First-principles data

At the SOGGA level, cubic AsAuSb (P213) shows a volume of 21.9 A^3/atom.
At the SevenNet-0 (machine-learned potential) level, rhombohedral As2Ga6InSb5 (R3m) (+1.5% isotropic strain within the (0001) plane) shows a volume of 29.6 A^3/atom.
At the r2SCAN meta-GGA level, Sc3Y2Ga2N7 (R3m) shows a volume of 11.8 A^3/atom.
At the DFT (PBEsol) level, monoclinic C3Lu2Mo2 (C2/m) (+1.5% isotropic strain within the (001) plane) shows a volume of 14.0 A^3/atom.
At the r2SCAN+D3(BJ) level, monoclinic Br2ISc (C2/m) (+1.2% isotropic strain within the (001) plane) shows a volume of 33.9 A^3/atom.
At the r2SCAN meta-GGA level, tetragonal thallium indium ditelluride (-3% isotropic strain within the (100) plane) shows a volume of 33.0 A^3/atom. As measured, unstrained TlInTe2 (I4/mcm) has a volume of 32.38 Å³/atom (diffraction).
According to MACE-MPA-0 (machine-learned potential), tetragonal Ge4Se3SnTe2 (I4mm) (+1% isotropic strain within the (110) plane) has a volume of 26.6 A^3/atom.
At the r2SCAN+D3(BJ) level, monoclinic C7H8N4Te (P21) shows a volume of 11.0 A^3/atom.
According to DFT (PBEsol), rhombohedral AgC2KN2 (R-3m) has a volume of 23.4 A^3/atom. In experiments on AgC2KN2 (P-31c), the volume is 23.02 Å³/atom (diffraction).
At the GFN1-xTB (tight binding) level, orthorhombic NbS4Se4W3 (Imm2) shows a volume of 17.6 A^3/atom.
According to HSE06 hybrid DFT, open-framework Si (Si24) (Cmcm) (+0.8% uniaxial strain along [001]) has a volume of 21.7 A^3/atom. Experiment gives unstrained Si (Fd-3m) a volume of 20.02 Å³/atom (diffraction).
According to DFT (PBEsol), rhombohedral Ag2AuIn6Ni3Pd3 (R3) has a volume of 17.7 A^3/atom.